1. Na2Pd3Ni3Ge4 in P6/mmm, -0.5% uniaxial strain along [0001]: PBE electronic DOS in a window of about ±0.4 eV centered on the Fermi energy 0.381 states/eV per atom, strain energy 0.153 meV per atom, uniaxial stress (tension positive) -0.678 GPa
2. Cu3GaN in Pm-3m: PET-OMAD-S (machine-learned potential) Voigt–Reuss–Hill shear modulus 26.93 GPa, E_Hill 75.52 GPa, c11 185.1 GPa, c12 100.3 GPa, c44 19.69 GPa, Voigt-Reuss-Hill Poisson ratio ν_VRH 0.402
3. PtCo3V2Si2 in #6: r2SCAN crystal density 9.031 g/cm3, mean NN distance 2.340 Å, lattice parameter a 4.934 Å, b 3.860 Å, unit-cell parameter c 5.121 Å, angle β between the conventional lattice vectors a and c 92.43 °
4. rock salt SnTe in #225: PBEsol speed of sound (longitudinal, polycrystalline) 3.673 km s⁻¹, aggregate shear-wave velocity V_S 2.171 km s⁻¹, Debye temperature from elastic constants 227.7 K; vs measured: longitudinal speed of sound = 3250 m/s (ultrasonic pulse echo), transverse speed of sound = 1750 m/s (ultrasonic pulse echo), Debye temperature = 150 K (rock salt, 300 K)
5. NiCu2 in #139: PBEsol formation enthalpy 0.02 eV atom⁻¹
6. Cu3Au-type Pt3Mn: PBE net spin moment 1.05 μ_B/atom; vs measured: net moment = 1.01 μB/atom (give or take 0.08, on a bulk sample)
7. Mg2HgZnO4 in #99: PBE (remark: doubtful) electronic DOS in a window of about ±0.2 eV centered on the Fermi energy 0.034 states/eV per atom
8. SnSi2O6 in #21: r2SCAN directional harmonic mean hole mass ⟨1/m_h*⟩⁻¹ 1.959 m₀
9. P in #64: PBE+D3(BJ) mean atomic volume 17.6 Å3/atom; vs measured: volume = 19.03 Å³/atom (293 K, diffraction)
10. La4MnOS6 in #186: PBE (remark: not the ground state; without LO-TO splitting) highest-frequency Γ mode without LO–TO splitting 361 cm⁻¹
11. LaYAlScO6 in #146: PW91 c33 200.0 GPa, c44 47.45 GPa, Voigt-Reuss-Hill Poisson ratio ν_VRH 0.288, speed of sound (longitudinal, polycrystalline) 6.614 km s⁻¹, aggregate shear-wave velocity V_S 3.609 km s⁻¹, Debye temperature from elastic constants 495.2 K
12. Co2RuPd2Si5 in P4mm: MACE-MPA-0 (machine-learned potential) (remark: doubtful: it relaxed to a cell whose proportions differ from the given one's by over 8%) formation enthalpy -0.37 eV atom⁻¹
13. InGaO3 in #8, +3% (100) biaxial strain: PBE strain energy 10.73 meV per atom, mean in-plane stress σ_∥ (positive = tensile) 4.305 GPa
14. KBiO2 in #166: PBE+D3 CBM effective mass 0.34 m₀
15. KI in #225, uniaxial strain ∥ [110]: -1.5%, transverse dimensions constant: GW (G0W0 from LDA) calculated bandgap energy 6.06 eV; vs measured: unstrained KI (Fm-3m): band gap = 6.32 eV (from Wannier series limit, n=1 and 2 lines, optical exciton series)
16. GaSb: r2SCAN+D4 Voigt–Reuss–Hill shear modulus 31.84 GPa, E_Hill 79.85 GPa, c11 85.19 GPa, c12 38.56 GPa, c44 39.22 GPa; vs measured: shear modulus = 35.4 GPa (zincblende, isotropic polycrystal average), Young's modulus = 85 GPa (polycrystal, 298 K), C11 = 88.39 GPa (298 K, ultrasonic wave velocities), C12 = 40.23 GPa (cubic), C44 = 43.16 GPa (298 K, ultrasonic wave velocities)
17. SnGeS4, two-dimensional structure, uniaxial strain ε_yy = -2%, y in-plane and ⊥ shortest lattice vector: PBE strain energy 3.722 meV per atom, 2D uniaxial stress σ (positive in tension) -1.542 N/m
18. Hg5SeTe4 in #82: PET-OMat-S+D3(BJ) (machine-learned potential) formation enthalpy -0.10 eV atom⁻¹
19. La2CoZrO6 in #123: PBEsol mean atomic volume 12.5 Å3/atom
20. InGaPAs in #8, [010] axis strained uniaxially by -0.75%: PBEsol strain energy 0.442 meV per atom, uniaxial stress (tension positive) -0.739 GPa
21. LiCl in P63mc, +0.8% uniaxial strain along [0001]: GW (G0W0 from LDA) calculated lowest direct bandgap 8.825 eV; vs measured: unstrained LiCl (Fm-3m): band gap = 9.5 eV (approximate, exciton absorption not clearly separated, optical absorption)
22. In2GaAlP4 in #156: PET-OMat-S (machine-learned potential) Voigt–Reuss–Hill shear modulus 37.09 GPa, E_Hill 93.92 GPa, c11 117.2 GPa, c12 44.62 GPa, c13 34.77 GPa, c33 140.4 GPa
23. Ga2Al2P3As in #6, +1.2% (100) biaxial strain: LDA calculated bandgap energy 1.20 eV
24. antiperovskite Sc3InC: PBE crystal density 4.593 g/cm3, mean NN distance 2.467 Å, lattice parameter a 4.557 Å, average In-site bond length (12 nearest neighbors) 3.222 Å; vs measured: a = 4.54 Å (powder)